{"formula": "Hf2Zr2S3Se5", "sg": "#156", "case": "(0001)-plane biaxial strain: +3%", "xc": "rVV10", "calculated energy gap [eV]": 0.55}
{"formula": "BaBiO3", "sg": "#146", "measured": "BaBiO3 (C2/m): volume 16.35 Å³/atom (diffraction)", "xc": "vdW-DF3-opt1", "mean atomic volume [Å^3/atom]": 18.1}
{"formula": "Be3Zn2SeTe4", "sg": "#160", "xc": "PET-OMAD-S (machine-learned potential)", "E_form [eV/atom]": -0.42}
{"formula": "SrZnO2", "sg": "#62", "xc": "PET-MAD-S 1.6+D3(BJ) (machine-learned potential)", "remark": "without LO-TO splitting", "maximum zone-center phonon frequency (no LO-TO splitting) [cm-1]": 658}
{"formula": "Cs2YLuS4", "sg": "#164", "xc": "LDA", "hole effective mass mh* harmonically averaged over directions [m_e]": 0.643}
{"formula": "In4BSb5", "sg": "#44", "xc": "HSE06", "mean atomic volume [Å^3/atom]": 31.0}
{"formula": "ScInN2", "sg": "#164", "xc": "PBEsol", "effective mass of electrons [m_e]": 0.38}
{"formula": "LiBaAs", "sg": "#187", "xc": "PBEsol", "E_form [eV/atom]": -0.96}
{"formula": "FeZn2Cu", "sg": "#123", "xc": "TM", "magnetic moment [μB per atom]": 0.52}
{"formula": "Ta3CuZn2", "sg": "#123", "xc": "SCAN", "density of states N(E) averaged over approximately EF ± 0.2 eV [states/eV per atom]": 0.508}
{"formula": "FeNi5", "sg": "#10", "xc": "r2SCAN", "density of states N(E) averaged over approximately EF ± 0.4 eV [states/eV per atom]": 0.758, "spin polarization near the Fermi level [%]": -64.58, "max. atomic spin moment ms [μB]": 3.164}
{"formula": "MgBeSi2As4", "sg": "#82", "xc": "LDA", "E_form [eV/atom]": -0.21}
{"formula": "BeCd3SeTe3", "sg": "#8", "xc": "DD-PBE0", "calculated energy gap [eV]": 1.60}
{"formula": "V4Rh4Ga2BiSb", "sg": "I-4", "case": "on the lattice of Nb4Rh4Ga2BiSb", "xc": "PBEsol", "calculated energy gap [eV]": 0.21}
{"formula": "MoNi", "sg": "Pmma", "case": "+4.5% shear strain between [001] and [100]", "xc": "PET-MAD-S 1.6 (machine-learned potential)", "remark": "without LO-TO splitting", "maximum zone-center phonon frequency (no LO-TO splitting) [cm-1]": 270}
{"formula": "Y2PtPdP2", "sg": "#187", "xc": "PET-OMat-S (machine-learned potential)", "G_Hill [GPa]": 46.01, "isotropic Young's modulus in the Voigt–Reuss–Hill (VRH) scheme [GPa]": 122.3, "elastic stiffness coefficient c11 [GPa]": 213.1, "elastic stiffness coefficient c12 [GPa]": 123.0, "elastic stiffness coefficient c13 [GPa]": 77.08, "elastic stiffness coefficient c33 [GPa]": 138.3}
{"formula": "SmOBr", "sg": "#129", "xc": "PBEsol", "density of states N(E) averaged over approximately EF ± 0.4 eV [states/eV per atom]": 2.244, "spin polarization near the Fermi level [%]": 100, "max. atomic spin moment ms [μB]": 4.975}
{"formula": "TeSe3O8", "sg": "#40", "xc": "r²SCAN+D4", "remark": "doubtful", "hole effective mass mh* harmonically averaged over directions [m_e]": 1.463}
{"formula": "MgTiCu2", "sg": "#225", "xc": "revTPSS", "E_form [eV/atom]": -0.05}
{"formula": "RbZnP", "sg": "#194", "xc": "LDA", "effective mass of electrons [m_e]": 0.36}
{"formula": "Mo2GaC MAX phase", "case": "uniaxial strain ∥ [1-100]: -2%", "measured": "unstrained Mo2GaC (P63/mmc): band gap 0 eV (a metal, no gap)", "xc": "r2SCAN", "calculated energy gap [eV]": 0.00}
{"formula": "4H-SnS2", "sg": "P63mc", "case": "+3.6% shear strain between [0001] and [1-100]", "xc": "LDA", "lowest optical-branch frequency at the BZ center (negative for an imaginary mode) [cm-1]": 28.87}
{"formula": "ScAl3N4", "sg": "#6", "xc": "AM05", "average ε∞": 5.251, "zero-frequency electronic refractive index (directional average)": 2.292}
{"formula": "MgHgO2", "sg": "#166", "case": "at p = 4 GPa", "xc": "PBEsol", "mean atomic volume [Å^3/atom]": 12.8}
{"formula": "BeZn3S2Se2", "sg": "#38", "xc": "PBEsol", "lowest optical-branch frequency at the BZ center (negative for an imaginary mode) [cm-1]": 59.97, "average ε∞": 6.454, "zero-frequency electronic refractive index (directional average)": 2.541}
{"formula": "GaAlN2", "sg": "R3m", "xc": "PET-OMAD-S (machine-learned potential)", "mean atomic volume [Å^3/atom]": 10.9}
{"formula": "LiMgAgTe2", "sg": "#119", "xc": "PET-OMat-S (machine-learned potential)", "mean atomic volume [Å^3/atom]": 28.2}
{"formula": "RbRhSe2", "sg": "#160", "xc": "DD-r²SCANH", "calculated lowest direct bandgap [eV]": 1.785}
{"formula": "MgNbAl4", "sg": "#216", "xc": "MACE-MPA-0 (machine-learned potential)", "bulk elastic modulus [GPa]": 108}
{"formula": "Rh2CdHg3", "sg": "Cmmm", "case": "-3% uniaxial strain along [010]", "xc": "HISS+SOC", "mean atomic volume [Å^3/atom]": 17.5}
{"formula": "InAl3Ga2N6", "sg": "#8", "case": "(001)-plane biaxial strain: -3%", "xc": "r2SCAN", "calculated lowest direct bandgap [eV]": 3.069}
{"formula": "Y2Si3Al3", "sg": "#47", "xc": "LDA", "mean atomic volume [Å^3/atom]": 17.5}